Simulation summary

Q: What does BEEF-vdW give for Ba2MoZnN in P4/mmm?
A: The enthalpy of formation is -0.1 eV atom⁻¹.

Q: What does DFT-PBEsol give for Rh2Ni2AsP in P4mm?
A: The (ρλ)_ab is 26.34 10⁻¹⁶ Ω m², the ρλ figure of merit for c-axis transport is 38.95 10⁻¹⁶ Ω m², the Poisson's ratio (Voigt–Reuss–Hill average) is 0.340, the longitudinal wave velocity of the polycrystalline aggregate is 5.952 km/s, the transverse wave speed c$_T$ in a polycrystalline solid is 2.931 km/s and the elastic Debye temperature θ$_D$ is 424.7 K.

Q: What does DFT-HSE06 give for Mo$_2$RuAl$_9$ in P312, trigonal?
A: The V/N is 15 A^3/atom.

Task: estimate the LDA (VWN) result for rock-salt chromium monocarbide.
Answer: average DOS within approximately ±0.4 eV of the Fermi level 1.003 states/eV per atom, spin polarisation of the electronic states near the Fermi level 36.48 % and maximum site-projected spin moment 1.041 Bohr magnetons

Q: What does DFT-r2SCAN give for Cs$_2$TiF$_6$ (cesium hexafluorotitanate) in Fm-3m, cubic?
A: The V/N is 20 A^3/atom.
When Cs2TiF6 (P-3m1) is measured, the volume is 18.59 Å³/atom (295 K, diffraction).

Q: What does PET-OMat-S (machine-learned potential) give for Ti$_3$Co$_2$Cu$_3$ in P-62m, hexagonal?
A: The single-crystal elastic constant C44 is 47.95 GPa, the Poisson's ratio (Voigt–Reuss–Hill average) is 0.338, the longitudinal wave velocity of the polycrystalline aggregate is 5.480 km/s, the transverse wave speed c$_T$ in a polycrystalline solid is 2.714 km/s and the elastic Debye temperature θ$_D$ is 381.1 K.

Task: estimate the DFT (LDA) result for InGa$_3$Te$_3$Se in P3m1, trigonal (-1.5% isotropic strain within the (0001) plane).
Answer: V/N 28 A^3/atom

Q: What does DFT-PBEsol give for Ba5SSe4 in Immm?
A: The bulk modulus B$_0$ is 41 GPa.